| crystal | space group | case | measured | method | remark | result |
|---|---|---|---|---|---|---|
| Au2CuSn3 | P-31m | - | - | WC | - | mean density of states in a window of roughly ±0.4 eV centred on EF 0.353 states/eV per atom |
| Co1 Fe1 | #74 | (010) facet, 7.9 Å slab | - | PBEsol | - | E_surf 2.73 J m-2 |
| Ag3 Al6 Ni1 | #164 | - | - | PBE | - | mass density 5.321 g/cm^3; mean nearest-neighbour (NN) spacing 2.554 Å; unit-cell parameter a 8.642 Å; cell length c 5.251 Å; average bond length from Ag to its 11 closest atoms 2.786 Å; average bond length from Ni to its 11 closest atoms 2.695 Å |
| Bi2 Gd1 Pt2 Y1 | #160 | - | - | LAK | - | largest single-site spin moment (m_max) 6.779 μ_B |
| WC-type tantalum nitride | - | - | volume = 10.78 Å³/atom (diffraction) | rVV10 | - | V/N 11.2 A^3/atom |
| TlBS3 | P21/c | (010) surface, 11.8 Å film | - | r²SCAN+rVV10 | doubtful: it includes the strain energy of another functional's geometry | E_surf 0.21 J m-2 |
| ordered RuGe₀.₅Si₀.₅ | #123 | - | - | PBEsol | - | unit-cell parameter a 2.950 Å; cell length c 5.934 Å |
| Ti | - | (10-10) film, about 11 Å thick, with Ta for the outermost Ti | - | PBE | - | mean nearest-neighbour (NN) spacing 2.625 Å; geometric thickness (center to center of the outermost atoms) 8.932 Å; substituent–host nearest-neighbor distance in the film 2.561 Å |
| InGa3Sb3As | Amm2 | neutral Sb vacancy (next to 2 Ga and 2 In), 32-atom cell | - | LDA | doubtful | total magnetic moment per cell 0.000 μ_B; largest single-site spin moment (m_max) 0.000 μ_B |
| ordered W₀.₅Mo₀.₅O₃ | #6 | 2D sheet, 2 monolayers | - | r²SCAN | - | harmonic average of the effective mass of holes over crystal directions 1.194 m_e |
| ordered Hf₀.₅Zr₀.₅N | #156 | - | - | RPBE | - | mean density of states in a window of roughly ±0.4 eV centred on EF 0.262 states/eV per atom |
| lautite (CuAsS) | - | (001) facet, 5.4 Å slab | - | PBEsol | - | E_surf 0.96 J m-2 |
| B2 ScAl | Pm-3m | (110) surface, 21.3 Å film | - | PBEsol | - | E_surf 1.46 J m-2 |
| Al3 As2 P1 | #156 | neutral P vacancy, 24-atom cell, μi = μi(pure element) | - | MACE-MPA-0+D3(BJ) (machine-learned potential) | - | formation energy E_f 3.57 eV |
| SnGeO4 | Cmmm | - | - | PBE | - | unit-cell parameter a 6.527 Å; b lattice parameter 6.645 Å; cell length c 3.086 Å |
| Nb1 W4 | #139 | - | - | PET-OMAD-S (machine-learned potential) | - | isotropic shear modulus μ (Hill approximation) 103.2 GPa; Hill-averaged Young's modulus 273.6 GPa; C11 399.2 GPa; C12 195.3 GPa; C13 191.8 GPa; C33 391.6 GPa |
| As2 Sc2 Se2 Zr1 | #47 | neutral As vacancy (6-fold site), 28-atom cell, μi = μi(pure element) | - | PET-OMat-S (machine-learned potential) | - | formation energy E_f 3.08 eV |
| antifluorite magnesium stannide | - | - | - | r²SCAN+SOC | - | mean density of states in a window of roughly ±0.4 eV centred on EF 0.078 states/eV per atom |
| β-strontium disilicide | #141 | (110) facet, 6.3 Å slab | - | PBE | - | mean density of states in a window of roughly ±0.2 eV centred on EF 0.355 states/eV per atom |
| B1 Cu2 Ga1 Se4 | #82 | - | - | PBEsol | - | unit-cell parameter a 5.384 Å; cell length c 10.44 Å; mass density 5.744 g/cm^3; mean nearest-neighbour (NN) spacing 2.198 Å; minimum atomic pair distance r_min 2.080 Å |
| B2 Ta3 | #127 | (100) facet, 6.2 Å slab | - | r²SCAN | - | work function Φ 4.14 eV |
| Co3 La2 | #64 | (110) facet, 8.5 Å slab | - | PBEsol | - | work function Φ 3.06 eV |
| NASICON-type RbSn₂P₃O₁₂ | - | substitutional Bi on the Sn site (site 2 of 2), 1 out of 4 | - | PBEsol | - | unit-cell parameter a 8.428 Å; cell length c 24.32 Å; average distance from the impurity site to the 6 nearest atoms 2.240 Å; ΔV/V (per-atom volumes) 2.511 % |
| Ti2GaC MAX phase | P63/mmc | - | - | revPBE | - | mean density of states in a window of roughly ±0.4 eV centred on EF 0.374 states/eV per atom |